When BaHN (Fm-3m) is measured, the formation enthalpy is -0.778 eV/atom (298 K).
Task: estimate the r2SCAN meta-GGA result for BaHN (I4mm).
Answer: ΔE$_{f}$ -0.74 eV/atom

Q: What does DD-RSH-CAM give for Rb$_{2}$KBr$_{3}$ (P-3m1)?
A: The computed E$_{g}$ is 7.50 eV.

Experiment gives PdCu (Pm-3m) a volume of 13.34 Å³/atom (diffraction).
Q: What does HISS give for CsCl-type PdCu?
A: The cell volume per atom is 13.5 Å^3/atom.

Task: estimate the OFR2 result for BaMg$_{6}$Al$_{2}$ (P4/mmm) (remark: doubtful).
Answer: electronic DOS in a window of about ±0.2 eV centered on the Fermi energy 0.449 states/eV per atom

Q: What does r2SCAN meta-GGA give for Ti2Pt2Ni2InAl (P-4m2) (-1% uniaxial strain along [001])?
A: The frequency of the lowest Γ-point optical mode (negative values denote imaginary frequencies) is 56.34 1/cm.

Task: estimate the DFT-LDA result for SiGe$_{3}$Te$_{4}$I$_{4}$ (P1) (remark: doubtful: it includes the strain energy of another functional's geometry).
Answer: alloy formation enthalpy from the C2/m parent compounds SiTeI and GeTeI 1.865 meV atom⁻¹

Task: estimate the DFT (PBEsol) result for Zr$_{3}$IrRh$_{2}$Zn$_{3}$ (P-62m) (remark: doubtful).
Answer: room-temperature resistivity 131.8 uOhm cm

Experiment gives CsYCdSe3 (Cmcm) a volume of 30.91 Å³/atom (153 K, diffraction).
Task: estimate the r2SCAN meta-GGA result for CsYCdSe$_{3}$ (Cmcm).
Answer: cell volume per atom 32.1 Å^3/atom

Task: estimate the DFT (PBEsol) result for K$_{4}$AuHCl$_{2}$ (P2/m) (remark: doubtful).
Answer: hole conductivity effective mass (directional harmonic mean) 2.683 m0

Q: What does MACE-MPA-0 (machine-learned potential) give for LaTaSe4 (Cmc21)?
A: The cell volume per atom is 26.9 Å^3/atom.

Q: What does SevenNet-l3i5 (machine-learned potential) give for RuRh$_{3}$Al$_{4}$ (Pmmm)?
A: The cell volume per atom is 13.5 Å^3/atom.

Task: estimate the HSE06 hybrid DFT result for MnGa (P2$_{1}$3).
Answer: electronic DOS in a window of about ±0.2 eV centered on the Fermi energy 0.499 states/eV per atom, spin polarization P close to the Fermi level -64.30 % and highest spin magnetic moment among all atomic sites 4.189 μB

Task: estimate the DFT (PBEsol) result for Pb$_{2}$Sn$_{2}$MgTe$_{5}$ (R3m) (remark: without LO-TO splitting).
Answer: highest Γ-point phonon frequency 198 1/cm

Q: What does HSEsol give for MgHg3S3Te (Pmn21)?
A: The m$_{e}$* is 0.11 m0.

Task: estimate the r2SCAN+D3(BJ) result for ZnAg$_{6}$Al (P-6m2).
Answer: electronic DOS in a window of about ±0.2 eV centered on the Fermi energy 0.308 states/eV per atom

Task: estimate the MACE-MPA-0 (machine-learned potential) result for RbLiCdO2 (P3m1).
Answer: elastic stiffness constant C$_{44}$ 23.07 GPa, VRH Poisson's ratio 0.283, longitudinal sound speed in the polycrystalline material 4.139 km s⁻¹, v$_{t}$ (polycrystal) 2.276 km s⁻¹ and θ$_{D}$ from elastic constants 298.0 K